Relaxed structures from a DFT study of vanadium (V, which isn't a vacancy) on Zr's site in ZrO2 (P42/nmc)

They can include metastable forms and reference structures, such as a clean host or a free molecule. Learned potentials proposed many of the starting structures, and made any amorphous part.

A periodic cell (O40VZr19, charge -1, atomic moments summing to 1.9 μB), relaxed in r2SCAN with forces of up to 0.15 eV/Å left:
60
Lattice="3.6008 7.2017 -5.2272 3.6008 7.2017 5.2272 7.2017 -3.6008 -5.2272" pbc="T T T"
O 9.928 2.753 -8.113
O 8.113 4.473 -7.552
Zr 10.026 4.501 -6.581
Zr 6.352 4.489 -6.512
O 6.296 2.688 -5.506
O 9.914 2.71 -5.506
O 6.29 6.316 -5.522
O 9.922 6.296 -5.522
O 13.491 9.898 -5.494
O 8.115 8.095 -4.96
O 8.143 0.899 -4.931
O 4.469 4.496 -4.949
O 8.065 4.499 -4.931
O 11.72 8.096 -4.937
Zr 8.136 -0.9 -3.915
Zr 4.489 2.703 -3.929
Zr 8.103 2.699 -3.902
Zr 4.519 6.305 -3.92
Zr 8.07 6.297 -3.914
Zr 11.687 6.29 -3.943
Zr 8.086 9.895 -3.92
Zr 11.704 9.9 -3.909
O 6.331 -0.975 -2.905
O 2.68 2.65 -2.908
O 6.289 2.735 -2.894
O 9.918 2.663 -2.894
O 6.293 6.075 -2.945
O 9.878 6.371 -2.905
O 9.879 9.846 -2.885
O 6.313 10.125 -2.946
O 4.531 0.893 -2.353
O 8.069 0.936 -2.314
O 4.442 4.461 -2.319
O 8.139 4.466 -2.315
O 4.655 8.1 -2.335
O 7.953 8.099 -2.334
O 11.695 8.128 -2.325
O 8.164 11.742 -2.32
Zr 2.704 0.899 -1.352
Zr 9.783 8.1 -1.354
Zr 6.305 0.921 -1.28
Zr 2.654 4.511 -1.285
Zr 6.279 4.538 -1.326
Zr 9.903 4.478 -1.28
Zr 6.328 11.663 -1.325
V 6.304 8.1 -1.157
O 2.718 2.684 -0.295
O 6.322 2.702 -0.265
O 6.308 6.342 -0.295
O 9.892 6.305 -0.295
O 6.301 9.858 -0.295
O 0.891 0.903 0.267
O 4.535 4.502 0.278
O 8.089 4.503 0.29
O 4.471 8.097 0.259
O 8.136 8.103 0.259
Zr 4.517 6.294 1.299
Zr 8.122 6.308 1.285
O 6.326 6.348 2.32
O 4.477 8.107 2.875

A periodic cell (O40VZr19, atomic moments summing to 0.9 μB), relaxed in r2SCAN:
60
Lattice="3.6008 7.2017 -5.2272 3.6008 7.2017 5.2272 7.2017 -3.6008 -5.2272" pbc="T T T"
O 9.944 2.805 -8.095
O 8.098 4.472 -7.583
Zr 6.354 4.483 -6.539
Zr 10.012 4.49 -6.525
O 6.296 6.283 -5.553
O 6.28 2.732 -5.481
O 9.93 2.666 -5.481
O 9.905 6.315 -5.474
O 13.456 9.928 -5.476
O 8.056 0.912 -4.971
O 4.368 4.478 -4.972
O 8.152 4.486 -4.971
O 11.793 8.065 -4.956
O 8.067 8.104 -4.924
Zr 8.144 -0.879 -3.936
Zr 4.506 2.704 -3.912
Zr 8.103 2.698 -3.901
Zr 4.507 6.272 -3.941
Zr 8.063 6.275 -3.935
Zr 11.632 6.301 -3.893
Zr 8.098 9.928 -3.942
Zr 11.704 9.899 -3.922
O 2.673 2.589 -2.958
O 6.284 5.977 -3.01
O 6.322 10.223 -3.01
O 6.37 -1.044 -2.857
O 9.911 2.609 -2.873
O 6.296 2.788 -2.873
O 9.839 6.442 -2.858
O 9.864 9.794 -2.868
O 11.711 8.129 -2.356
O 4.566 0.884 -2.323
O 8.042 0.935 -2.341
O 4.42 4.433 -2.34
O 8.167 4.466 -2.342
O 4.749 8.096 -2.251
O 8.187 11.769 -2.341
O 7.859 8.104 -2.249
Zr 2.704 0.9 -1.356
Zr 6.289 4.508 -1.361
Zr 6.319 11.693 -1.361
Zr 6.319 0.905 -1.256
Zr 2.652 4.516 -1.312
Zr 9.889 4.493 -1.256
Zr 9.796 8.111 -1.298
V 6.303 8.101 -1.147
O 6.285 6.437 -0.399
O 6.324 9.763 -0.4
O 2.712 2.717 -0.326
O 6.355 2.672 -0.249
O 9.906 6.284 -0.246
O 0.938 0.894 0.303
O 4.637 4.521 0.255
O 8.014 4.534 0.271
O 4.404 8.108 0.305
O 8.203 8.092 0.305
Zr 4.5 6.294 1.315
Zr 8.177 6.298 1.334
O 6.333 6.41 2.27
O 4.441 8.116 2.906

A periodic cell (O40VZr19, charge -3, net moment 2 μB), relaxed in HSE06 with forces of up to 0.16 eV/Å left:
60
Lattice="3.6008 7.2017 -5.2272 3.6008 7.2017 5.2272 7.2017 -3.6008 -5.2272" pbc="T T T"
O 9.931 2.756 -8.017
O 8.175 4.714 -7.304
Zr 10.168 4.543 -6.641
Zr 6.38 4.552 -6.373
O 6.25 2.659 -5.508
O 9.844 6.258 -5.478
O 9.737 2.877 -5.396
O 6.363 6.425 -5.429
O 13.548 9.728 -5.447
O 11.666 7.987 -4.956
O 8.138 8.23 -4.987
O 8.097 0.982 -4.924
O 4.701 4.548 -4.907
O 7.817 4.542 -4.643
Zr 8.151 -0.944 -4.052
Zr 4.466 2.661 -4.047
Zr 11.781 9.761 -3.957
Zr 11.584 6.226 -3.87
Zr 4.551 6.308 -3.86
Zr 8.023 6.452 -3.94
Zr 8.102 2.726 -3.773
Zr 8.255 9.921 -3.792
O 6.341 10.229 -3.168
O 6.417 -0.863 -2.888
O 9.976 2.642 -2.87
O 9.786 6.289 -2.887
O 6.206 2.624 -2.85
O 6.309 6.104 -2.805
O 10.069 9.903 -2.827
O 4.681 8.197 -2.496
O 4.301 4.289 -2.421
O 11.752 8.013 -2.373
O 8.094 8.186 -2.41
O 4.512 0.773 -2.309
O 8.093 1.016 -2.275
O 8.251 11.642 -2.341
O 8.06 4.234 -2.038
Zr 6.373 11.632 -1.451
Zr 2.624 0.932 -1.43
Zr 6.076 4.489 -1.36
Zr 6.3 0.915 -1.307
Zr 9.861 8.067 -1.288
Zr 9.872 4.382 -1.195
Zr 2.652 4.683 -1.183
V 6.384 8.038 -1.134
O 2.439 2.715 -0.527
O 10.094 6.281 -0.357
O 6.577 9.956 -0.444
O 6.401 2.752 -0.186
O 6.468 5.933 0.01
O 0.874 0.802 0.215
O 4.34 4.418 0.222
O 4.577 8.118 0.181
O 8.192 7.962 0.261
O 8.553 4.43 0.593
Zr 4.557 6.289 1.179
Zr 8.068 6.239 1.455
O 6.263 9.554 2.078
O 6.243 6.338 2.443
O 4.393 8.111 2.834

A periodic cell (O40VZr19, charge +1), relaxed in DD-RSH-CAM:
60
Lattice="3.6008 7.2017 -5.2272 3.6008 7.2017 5.2272 7.2017 -3.6008 -5.2272" pbc="T T T"
O 9.968 2.826 -8.112
O 8.075 4.444 -7.584
Zr 6.322 4.473 -6.591
Zr 9.91 4.493 -6.454
O 6.292 6.24 -5.581
O 9.881 2.623 -5.493
O 6.33 2.776 -5.494
O 9.848 6.365 -5.474
O 13.45 9.93 -5.489
O 7.993 0.905 -4.977
O 4.303 4.412 -5.003
O 8.216 4.494 -4.977
O 11.832 8.035 -4.96
O 7.996 8.132 -4.849
Zr 8.136 -0.879 -3.955
Zr 4.498 6.191 -3.981
Zr 8.071 6.276 -3.954
Zr 8.107 10.01 -3.98
Zr 4.525 2.667 -3.891
Zr 8.103 2.699 -3.922
Zr 11.596 6.304 -3.863
Zr 11.705 9.9 -3.923
O 2.671 2.592 -2.996
O 6.285 5.972 -3.029
O 6.321 10.23 -3.031
O 9.898 2.587 -2.868
O 6.308 2.81 -2.868
O 9.84 9.773 -2.884
O 6.392 -1.102 -2.842
O 9.817 6.501 -2.842
O 8.028 0.925 -2.351
O 4.437 4.443 -2.37
O 8.18 4.474 -2.352
O 11.733 8.157 -2.357
O 8.169 11.758 -2.371
O 4.564 0.884 -2.262
O 4.825 8.112 -2.184
O 7.783 8.088 -2.18
Zr 2.682 4.526 -1.365
Zr 6.31 4.505 -1.391
Zr 6.298 11.696 -1.39
Zr 2.702 0.899 -1.31
Zr 6.331 0.918 -1.254
Zr 9.877 4.48 -1.254
V 6.304 8.1 -1.309
Zr 9.898 8.106 -1.225
O 2.719 2.76 -0.356
O 6.293 6.62 -0.435
O 6.318 9.579 -0.436
O 6.36 2.67 -0.261
O 9.962 6.234 -0.247
O 4.704 4.588 0.225
O 7.976 4.563 0.267
O 1.01 0.867 0.377
O 4.176 8.119 0.411
O 8.433 8.082 0.414
Zr 4.48 6.334 1.338
Zr 8.213 6.296 1.363
O 6.336 6.407 2.232
O 4.441 8.114 2.964

A periodic cell (O40VZr19, net moment 1 μB), relaxed in DD-RSH-CAM with forces of up to 0.12 eV/Å left:
60
Lattice="3.6008 7.2017 -5.2272 3.6008 7.2017 5.2272 7.2017 -3.6008 -5.2272" pbc="T T T"
O 9.941 2.795 -8.129
O 8.098 4.462 -7.562
Zr 6.34 4.484 -6.566
Zr 9.968 4.498 -6.5
O 6.296 6.268 -5.568
O 6.318 2.748 -5.518
O 9.892 2.651 -5.519
O 9.885 6.344 -5.509
O 13.466 9.911 -5.509
O 4.362 4.453 -4.963
O 8.027 0.9 -4.95
O 8.181 4.498 -4.949
O 8.04 8.118 -4.879
O 11.8 8.064 -4.94
Zr 8.126 -0.885 -3.939
Zr 4.517 2.686 -3.906
Zr 8.103 2.698 -3.921
Zr 4.507 6.242 -3.944
Zr 8.082 6.283 -3.939
Zr 11.637 6.298 -3.9
Zr 11.704 9.9 -3.921
Zr 8.098 9.958 -3.946
O 2.679 2.626 -2.97
O 6.295 6.029 -3.008
O 6.312 10.172 -3.009
O 6.358 -1.043 -2.881
O 9.905 2.617 -2.895
O 6.302 2.781 -2.895
O 9.85 6.442 -2.88
O 9.865 9.804 -2.901
O 4.541 0.889 -2.281
O 8.05 0.924 -2.323
O 4.447 4.466 -2.333
O 8.157 4.476 -2.324
O 11.711 8.139 -2.334
O 8.16 11.735 -2.333
O 4.724 8.099 -2.205
O 7.883 8.101 -2.203
Zr 6.301 4.545 -1.353
Zr 6.305 11.655 -1.354
Zr 2.705 0.9 -1.314
Zr 6.316 0.927 -1.271
Zr 2.667 4.514 -1.338
Zr 9.89 4.471 -1.271
V 6.303 8.1 -1.277
Zr 9.841 8.103 -1.272
O 6.304 6.501 -0.417
O 6.309 9.698 -0.418
O 2.711 2.731 -0.342
O 6.346 2.688 -0.281
O 9.926 6.254 -0.281
O 0.966 0.879 0.347
O 4.645 4.546 0.265
O 8.01 4.536 0.287
O 4.276 8.107 0.376
O 8.335 8.094 0.377
Zr 4.487 6.312 1.319
Zr 8.169 6.302 1.329
O 6.324 6.373 2.258
O 4.466 8.11 2.946

A periodic cell (O40VZr19, charge -1, net moment 2 μB), relaxed in DD-RSH-CAM:
60
Lattice="3.6008 7.2017 -5.2272 3.6008 7.2017 5.2272 7.2017 -3.6008 -5.2272" pbc="T T T"
O 9.917 2.746 -8.146
O 8.106 4.477 -7.543
Zr 6.343 4.499 -6.536
Zr 9.98 4.507 -6.549
O 9.9 6.331 -5.554
O 6.319 2.72 -5.542
O 9.892 2.679 -5.543
O 6.301 6.294 -5.532
O 13.484 9.899 -5.528
O 8.086 0.893 -4.919
O 4.441 4.487 -4.917
O 8.123 4.506 -4.919
O 8.074 8.111 -4.926
O 11.749 8.089 -4.925
Zr 8.116 -0.907 -3.92
Zr 4.496 2.691 -3.926
Zr 8.103 2.699 -3.921
Zr 4.515 6.294 -3.906
Zr 8.091 6.305 -3.919
Zr 11.695 6.289 -3.939
Zr 8.09 9.906 -3.908
Zr 11.703 9.9 -3.921
O 6.319 -0.968 -2.929
O 2.689 2.665 -2.92
O 6.296 2.723 -2.925
O 9.912 2.677 -2.925
O 6.303 6.131 -2.941
O 9.889 6.366 -2.929
O 9.89 9.853 -2.918
O 6.303 10.069 -2.941
O 4.511 0.895 -2.314
O 8.079 0.92 -2.3
O 4.465 4.486 -2.291
O 8.129 4.481 -2.301
O 4.598 8.095 -2.314
O 8.008 8.105 -2.311
O 11.703 8.124 -2.316
O 8.142 11.713 -2.292
Zr 2.704 0.899 -1.311
Zr 6.303 0.935 -1.304
Zr 2.664 4.501 -1.309
Zr 9.905 4.463 -1.304
Zr 6.294 4.567 -1.302
V 6.302 8.1 -1.292
Zr 9.828 8.094 -1.321
Zr 6.312 11.633 -1.302
O 2.706 2.704 -0.305
O 6.329 2.7 -0.3
O 9.912 6.268 -0.326
O 6.311 6.383 -0.305
O 6.301 9.817 -0.305
O 0.932 0.888 0.3
O 4.567 4.512 0.311
O 8.061 4.511 0.302
O 4.359 8.1 0.315
O 8.253 8.101 0.318
Zr 4.508 6.308 1.299
Zr 8.111 6.311 1.289
O 6.315 6.334 2.307
O 4.495 8.104 2.912

A periodic cell (O40VZr19, charge -2, net moment 3 μB), relaxed in DD-RSH-CAM:
60
Lattice="3.6008 7.2017 -5.2272 3.6008 7.2017 5.2272 7.2017 -3.6008 -5.2272" pbc="T T T"
O 9.913 2.691 -8.143
O 8.132 4.5 -7.523
Zr 10.032 4.508 -6.604
Zr 6.355 4.5 -6.481
O 6.312 2.666 -5.554
O 9.902 2.732 -5.554
O 9.927 6.285 -5.569
O 6.327 6.346 -5.534
O 13.535 9.861 -5.529
O 8.134 8.1 -4.963
O 8.18 0.896 -4.893
O 4.607 4.517 -4.915
O 8.031 4.503 -4.892
O 11.589 8.129 -4.894
Zr 11.697 6.306 -3.951
Zr 8.141 -0.921 -3.917
Zr 4.464 2.726 -3.935
Zr 8.101 2.699 -3.907
Zr 4.518 6.329 -3.917
Zr 8.064 6.318 -3.915
Zr 8.086 9.872 -3.917
Zr 11.703 9.9 -3.896
O 6.291 6.05 -2.979
O 6.314 10.15 -2.979
O 6.326 -0.906 -2.945
O 2.67 2.649 -2.904
O 6.282 2.698 -2.943
O 9.923 2.7 -2.943
O 9.881 6.306 -2.945
O 9.893 9.909 -2.915
O 4.563 8.094 -2.395
O 8.043 8.105 -2.394
O 4.516 0.904 -2.328
O 8.082 0.966 -2.277
O 4.431 4.428 -2.298
O 8.126 4.435 -2.277
O 11.677 8.101 -2.296
O 8.175 11.771 -2.298
Zr 2.702 0.899 -1.367
Zr 6.265 4.518 -1.358
Zr 9.776 8.092 -1.376
Zr 6.34 11.682 -1.359
Zr 6.299 0.931 -1.29
Zr 2.65 4.499 -1.255
Zr 9.908 4.467 -1.289
V 6.304 8.1 -1.024
O 2.684 2.654 -0.308
O 6.279 2.738 -0.301
O 9.887 6.315 -0.341
O 6.315 6.148 -0.218
O 6.299 10.053 -0.218
O 0.875 0.899 0.264
O 4.404 4.482 0.311
O 8.224 4.47 0.335
O 4.503 8.096 0.294
O 8.106 8.105 0.294
Zr 4.539 6.274 1.293
Zr 8.11 6.293 1.276
O 6.334 6.349 2.323
O 4.49 8.094 2.898

A periodic cell (O40VZr19, charge -3, net moment 4 μB), relaxed in DD-RSH-CAM with forces of up to 0.10 eV/Å left:
60
Lattice="3.6008 7.2017 -5.2272 3.6008 7.2017 5.2272 7.2017 -3.6008 -5.2272" pbc="T T T"
O 9.9 2.753 -8.026
O 8.178 4.75 -7.301
Zr 10.16 4.533 -6.627
Zr 6.394 4.548 -6.38
O 6.242 2.672 -5.522
O 9.852 6.271 -5.462
O 6.367 6.429 -5.472
O 13.522 9.749 -5.46
O 9.724 2.857 -5.408
O 8.105 8.23 -4.974
O 8.088 0.966 -4.912
O 4.695 4.579 -4.924
O 11.692 7.963 -4.942
O 7.835 4.539 -4.664
Zr 4.469 2.71 -4.05
Zr 8.163 -0.942 -4.03
Zr 8.021 6.446 -3.953
Zr 11.773 9.739 -3.969
Zr 8.108 2.726 -3.779
Zr 11.555 6.209 -3.845
Zr 4.536 6.316 -3.849
Zr 8.263 9.918 -3.803
O 6.361 10.222 -3.16
O 6.427 -0.868 -2.882
O 6.221 2.62 -2.876
O 9.984 2.636 -2.892
O 6.308 6.028 -2.879
O 9.772 6.235 -2.862
O 10.064 9.934 -2.838
O 4.678 8.181 -2.457
O 4.295 4.248 -2.424
O 11.713 8.004 -2.359
O 8.121 8.168 -2.405
O 8.26 11.696 -2.36
O 4.533 0.77 -2.29
O 8.109 1.004 -2.272
O 8.066 4.205 -2.043
Zr 2.66 0.94 -1.436
Zr 6.084 4.48 -1.378
Zr 6.391 11.653 -1.443
Zr 6.316 0.907 -1.319
Zr 9.85 8.07 -1.265
Zr 9.863 4.405 -1.181
Zr 2.647 4.679 -1.191
V 6.41 8.038 -1.036
O 2.44 2.717 -0.527
O 6.637 9.984 -0.463
O 10.025 6.283 -0.31
O 6.391 2.719 -0.201
O 6.44 6.009 -0.094
O 4.372 4.438 0.222
O 4.55 8.091 0.218
O 0.845 0.819 0.253
O 8.203 7.993 0.299
O 8.483 4.425 0.584
Zr 4.565 6.274 1.239
Zr 8.108 6.246 1.427
O 6.253 9.539 2.054
O 6.27 6.38 2.376
O 4.399 8.097 2.876

A periodic cell (O40VZr19, charge -3, net moment 2 μB), relaxed in DD-RSH-CAM with forces of up to 0.12 eV/Å left:
60
Lattice="3.6008 7.2017 -5.2272 3.6008 7.2017 5.2272 7.2017 -3.6008 -5.2272" pbc="T T T"
O 9.932 2.738 -8.023
O 8.168 4.703 -7.31
Zr 10.153 4.542 -6.639
Zr 6.379 4.551 -6.374
O 6.243 2.656 -5.526
O 9.852 6.257 -5.492
O 13.546 9.729 -5.458
O 9.734 2.865 -5.411
O 6.372 6.429 -5.449
O 8.155 8.223 -4.967
O 8.11 0.97 -4.903
O 4.724 4.56 -4.896
O 11.641 7.996 -4.93
O 7.824 4.538 -4.651
Zr 8.147 -0.947 -4.041
Zr 4.473 2.683 -4.041
Zr 11.581 6.23 -3.869
Zr 4.545 6.31 -3.865
Zr 8.025 6.445 -3.943
Zr 11.779 9.764 -3.949
Zr 8.107 2.722 -3.776
Zr 8.253 9.914 -3.794
O 6.342 10.214 -3.156
O 6.411 -0.867 -2.898
O 6.217 2.628 -2.863
O 9.978 2.64 -2.888
O 9.785 6.289 -2.898
O 6.303 6.083 -2.841
O 10.063 9.896 -2.847
O 4.661 8.184 -2.486
O 4.306 4.283 -2.402
O 8.1 8.176 -2.398
O 4.516 0.77 -2.292
O 8.095 1.014 -2.262
O 11.744 8.014 -2.349
O 8.251 11.638 -2.336
O 8.07 4.233 -2.044
Zr 6.377 11.644 -1.462
Zr 2.625 0.928 -1.443
Zr 6.09 4.483 -1.367
Zr 6.3 0.918 -1.297
Zr 9.858 8.069 -1.296
Zr 9.875 4.386 -1.188
Zr 2.653 4.665 -1.177
V 6.387 8.06 -1.087
O 2.444 2.703 -0.519
O 10.075 6.285 -0.352
O 6.577 9.992 -0.427
O 6.394 2.755 -0.203
O 6.473 5.961 -0.037
O 0.863 0.805 0.227
O 4.348 4.413 0.232
O 4.567 8.123 0.192
O 8.187 7.982 0.286
O 8.543 4.426 0.589
Zr 4.554 6.283 1.164
Zr 8.073 6.245 1.443
O 6.262 9.559 2.076
O 6.247 6.347 2.413
O 4.392 8.124 2.851
